Within HSE06, SbRh3 in Pm-3m is found to have a volume of 14.9 Å³ per atom.
Within HSE06, TiCu<sub>2</sub> in #191 (remark: doubtful: it includes the strain energy of another functional's geometry) is found to have an energy of formation of -0.03 eV per atom.
CoNiSi<sub>2</sub> in #25 (superlattice with 1/1 periodicity) was studied in PBEsol, where its density of states within about 0.4 eV of the Fermi level equals 0.422 states/eV per atom, its spin polarisation near the Fermi level equals -13.08 % and its largest spin moment on one atom equals 0.289 μB.
Within PBEsol, Ni2PdPtSi2 in P21/m (2 + 2 superlattice) is found to have a volume of 12.5 Å³ per atom.
LiPdCu<sub>6</sub> in #129 (superlattice with 2/2 periodicity) was studied in HSE06, where its computed band gap equals 0.00 eV.
Within PBEsol, Ti<sub>2</sub>Pd<sub>3</sub>Pt<sub>3</sub> in #166 (superlattice with 2/2 periodicity) is found to have a volume of 14.6 Å³ per atom.
Y3GaN in Pm-3m was studied in LDA (VWN), where its density of states within about 0.4 eV of the Fermi level equals 0.372 states/eV per atom.
Y<sub>3</sub>PAs<sub>2</sub> in #139 was studied in MS1, where its density of states within about 0.4 eV of the Fermi level equals 0.089 states/eV per atom.
Within r2SCAN, PdAg<sub>2</sub>Se in #63 is found to have an energy of formation of -0.16 eV per atom.
When Pt3Sn (Pm-3m) is measured, the formation enthalpy is -200.8 kJ/mol (298 K, direct calorimetry). L12 Pt3Sn in Pm-3m was studied in PBEsol, where its energy of formation equals -0.40 eV per atom.
Within HSE06, Rb<sub>2</sub>AlGaS<sub>4</sub> in #6 (superlattice with 2/2 periodicity) is found to have an energy of formation of -1.27 eV per atom.
LuScH2Br4 in P-6m2 (1/1 superlattice) was studied in TASK, where its hole mass (harmonic mean over directions) equals 1.786 m_e.
Within HSE06, Zr<sub>2</sub>InGa in #65 is found to have a density of states within about 0.4 eV of the Fermi level of 0.503 states/eV per atom.
MgZnC in #129 (superlattice with 1/1 periodicity) was studied in LDA, where its volume equals 11.6 Å³ per atom.
Experiment gives TiSe (P63/mmc) a volume of 17.06 Å³/atom (diffraction). Within PBEsol, TiSe in #187 is found to have a volume of 16.5 Å³ per atom.
InAl<sub>2</sub>NAs<sub>2</sub> in #156 was studied in PET-MAD-S 1.6 (machine-learned potential), where its volume equals 20.1 Å³ per atom.
In the lab, MoN (P-6m2) shows a = 2.87, c = 2.81 Å (Bh). In the lab, MoN (phase not stated) shows a density of 9180 kg/m³. Within r2SCAN, WC-type MoN in #187 is found to have a lattice constant a of 2.861 Å, a lattice constant c of 2.842 Å, a density of 9.062 g/cm³, a mean distance to the nearest neighbour of 2.179 Å and a mean distance from Mo to its 6 nearest neighbours of 2.179 Å.
Nb<sub>6</sub>GaPt in #200 was studied in PET-OMAD-S (machine-learned potential), where its volume equals 16.9 Å³ per atom.
LaRu<sub>2</sub>AsSi in #107 was studied in MACE-MPA-0 (machine-learned potential), where its shear modulus (Hill average) equals 73.21 GPa, its Young's modulus (Hill average) equals 184.9 GPa, its elastic constant C11 equals 226.6 GPa, its elastic constant C12 equals 98.83 GPa, its elastic constant C13 equals 86.19 GPa and its elastic constant C33 equals 182.1 GPa.
Hf<sub>2</sub>CoPt in #11 was studied in MACE-MPA-0 (machine-learned potential), where its energy of formation equals -0.78 eV per atom.
UCo2Pt2Sn in P-4m2 (2 + 2 superlattice) was studied in PBEsol (remark: doubtful), where its net moment equals 0.07 μB per atom.
PdPtB in Pmn21 (1 + 1 superlattice) was studied in MS2, where its density of states within about 0.4 eV of the Fermi level equals 0.268 states/eV per atom.
Within r2SCAN, delafossite AgGaO<sub>2</sub> in #166 is found to have an energy of formation of -1.45 eV per atom.
Sn2Pb2SSeTe2 in R-3m (4/4 superlattice) was studied in r2SCAN, where its mean electron mass equals 0.12 electron masses.
Within HSE06+D3, a two-dimensional crystal of Sb<sub>2</sub>SSe<sub>2</sub> (bilayer, 180° twist, Se on top of S) is found to have an ionization potential of 5.53 eV.
Within rigid-ion Morse (force field), TiGeO<sub>4</sub> in #65 (superlattice with 1/1 periodicity) is found to have a volume of 9.9 Å³ per atom.
Within r2SCAN+rVV10, VCoIrSi<sub>3</sub> in #160 (superlattice with 1/1 periodicity) is found to have a density of states within about 0.4 eV of the Fermi level of 0.555 states/eV per atom.
Within PET-OMat-S (machine-learned potential), Pt2Cu3Ag3 in R-3m (2 + 2 superlattice) is found to have an energy of formation of -0.02 eV per atom.
Within PET-OMat-S (machine-learned potential), CoPdPt6Si2Ge2 in Pm (1 + 1 superlattice) is found to have a volume of 15.0 Å³ per atom.
Within WC, NbC in P-6m2 is found to have a density of states within about 0.4 eV of the Fermi level of 0.764 states/eV per atom.
NiSnBiSb in #6 (superlattice with 1/1 periodicity) was studied in WC (remark: doubtful: it includes the strain energy of another functional's geometry), where its energy of formation equals 0.21 eV per atom.
BaSrSn<sub>2</sub>N<sub>4</sub> in #82 (superlattice with 1/1 periodicity) was studied in PET-OMat-S (machine-learned potential), where its elastic Debye temperature equals 299.2 K.